Computed values

With GGA-PBE, we obtain for YPtSb (space group F-43m) a cell volume per atom of 24.2 A^3/atom. As measured, it has a volume of 23.05 Å³/atom (diffraction). With PET-OMat-S (machine-learned potential), we obtain for the neutral point defect Pb_{i} in KPb2 (space group Fd-3m, cubic) (24-atom host supercell, K-rich regime) a defect formation energy of 1.21 eV. Calculations on SiGeO4 (space group P-421m) with GGA-PBE yield a lattice parameter along the a axis of 4.354 Å, a cell parameter along the c axis of 5.611 Å, a calculated density of 5.141 g/cm³, an avg. NN distance rNN of 1.804 Å and a min. internuclear distance of 1.787 Å. With LAK, we obtain for the (100) surface of Li3Cl2I (space group I4/mmm) (7.8 Å film) a calculated minimum direct energy gap of 3.712 eV. Calculations on L12 PdNi3(111) (space group Pm-3m, cubic) (4.2-Å-thick slab) with CHGNet 0.3.0 (machine-learned potential) yield a γ_surf of 1.47 J m⁻². With PET-OMat-S (machine-learned potential), we obtain for Si(110) (H-terminated 17.4 Å slab) a surface energy referenced to the bulk and molecular H2 of 0.088 J m⁻². With GGA-PBEsol, we obtain for Cl substituting for S (site 1 of 3) in Cd5S3Se2 (space group R3m) (16.7% Cl) a lattice parameter along the a axis of 4.215 Å, a cell parameter along the c axis of 52.26 Å, a mean distance between the dopant and its 4 nearest neighbours of 2.756 Å and a volume change per atom of 2.572 %. Calculations on BaNbSbO6 (space group P312) with r²SCAN (remark: doubtful: the cell and its end members may not have kept one structure) yield an excess enthalpy over a mechanical mixture of P-31m BaSb2O6 and P-31m BaNb2O6 of 38.76 meV/atom.